Calculations on Pb₃HgSnS₅ (I4mm) (at p = 2 GPa) with DFT-PBEsol yield a lattice constant a of 4.076 Å, a lattice constant c of 28.41 Å, a density of 7.748 g/cm³, a mean distance to the nearest neighbour of 2.751 Å, a shortest distance from S to its first shell of neighbours of 2.635 Å and a longest distance from S to its first shell of neighbours of 3.027 Å.
With DFT (r2SCAN), we obtain for Nb₃WC₂ (Cm) (-1% [001] uniaxial strain) a lattice constant a of 11.15 Å, a lattice constant b of 3.120 Å, a lattice constant c of 5.340 Å, a density of 9.927 g/cm³, a mean distance to the nearest neighbour of 2.154 Å and a shortest distance from C to its first shell of neighbours of 2.133 Å.
Calculations on B3 zinc oxide (-3% [111] uniaxial strain) with DFT-PBEsol yield a lattice constant a of 4.542 Å, a density of 5.774 g/cm³, a mean distance to the nearest neighbour of 1.966 Å, a shortest distance from Zn to its first shell of neighbours of 1.966 Å, a longest distance from Zn to its first shell of neighbours of 1.968 Å and a mean transverse strain of 0.933 %. In the lab, unstrained ZnO (P63mc) shows a density of 5.67 g/cm³ (298 K). In the lab, unstrained ZnO (zinc-blende, F-43m) shows a = 4.47 Å.
With DFT-PBE, we obtain for LaNi₆Sn₆ (P6/mmm) a lattice constant a of 5.496 Å and a lattice constant c of 8.732 Å.
With DFT-PBEsol, we obtain for InAlP₂ (P3m1) (P3m1 site ordering, fraction of unlike pairs = 17%) a lattice constant a of 4.009 Å, a lattice constant c of 19.68 Å, a density of 3.705 g/cm³ and a mean distance to the nearest neighbour of 2.427 Å.
With DFT-PBE, we obtain for CdMn₂ZnTe₄ (R3m) (+0.8% [112̄0] uniaxial strain) a lattice constant a of 4.515 Å, a lattice constant c of 43.99 Å, a density of 5.091 g/cm³, a mean distance to the nearest neighbour of 2.734 Å, a shortest distance from Zn to its first shell of neighbours of 2.685 Å and a longest distance from Zn to its first shell of neighbours of 2.747 Å.
With DFT-PBEsol, we obtain for SnSiGe₂ (R3m) (-2.4% [0001] uniaxial strain) a lattice constant a of 4.138 Å, a lattice constant c of 39.57 Å, a density of 4.960 g/cm³, a mean distance to the nearest neighbour of 2.459 Å, a shortest distance from Sn to its first shell of neighbours of 2.566 Å and a longest distance from Sn to its first shell of neighbours of 2.614 Å.
Calculations on Sn5Zn3O8 (P4mm) with rev-vdW-DF2 yield a lattice constant a of 3.898 Å, a lattice constant c of 18.19 Å, a density of 5.511 g/cm³ and a mean distance to the nearest neighbour of 2.148 Å.
Calculations on GaBP₂ (P3m1) ((0001) plane strained biaxially by -1.6%) with DFT-PBEsol yield a lattice constant a of 3.432 Å, a lattice constant c of 5.933 Å, a density of 3.909 g/cm³, a mean distance to the nearest neighbour of 2.062 Å, a shortest distance from P to its first shell of neighbours of 1.971 Å and a longest distance from P to its first shell of neighbours of 2.328 Å.
Calculations on Nb₂CN (R3̄m) ((0001) plane strained biaxially by -2.25%) with DFT-PBEsol yield a lattice constant a of 3.051 Å, a lattice constant c of 62.55 Å, a density of 8.373 g/cm³, a mean distance to the nearest neighbour of 2.179 Å, a shortest distance from C to its first shell of neighbours of 2.173 Å and a longest distance from C to its first shell of neighbours of 2.206 Å.
Calculations on paraelectric lithium niobate (at p = 6 GPa) with DFT-PBEsol yield a lattice constant a of 5.122 Å, a lattice constant c of 13.49 Å, a density of 4.808 g/cm³, a mean distance to the nearest neighbour of 1.923 Å, a shortest distance from O to its first shell of neighbours of 1.912 Å and a longest distance from O to its first shell of neighbours of 1.967 Å. When LiNbO3 (R-3c) at ambient pressure is measured, a = 5.138, c = 13.499 Å (diffraction). When LiNbO3 (R3c) at ambient pressure is measured, the density is 4.64 g/cm³ (298 K).
Calculations on WMoCu3Al3 (Pmm2) (-1.6% uniaxial strain along [100]) with DFT-PBE yield a lattice constant a of 3.641 Å, a lattice constant b of 3.741 Å, a lattice constant c of 8.256 Å, a density of 8.142 g/cm³, a mean distance to the nearest neighbour of 2.610 Å and a shortest distance from Al to its first shell of neighbours of 2.610 Å.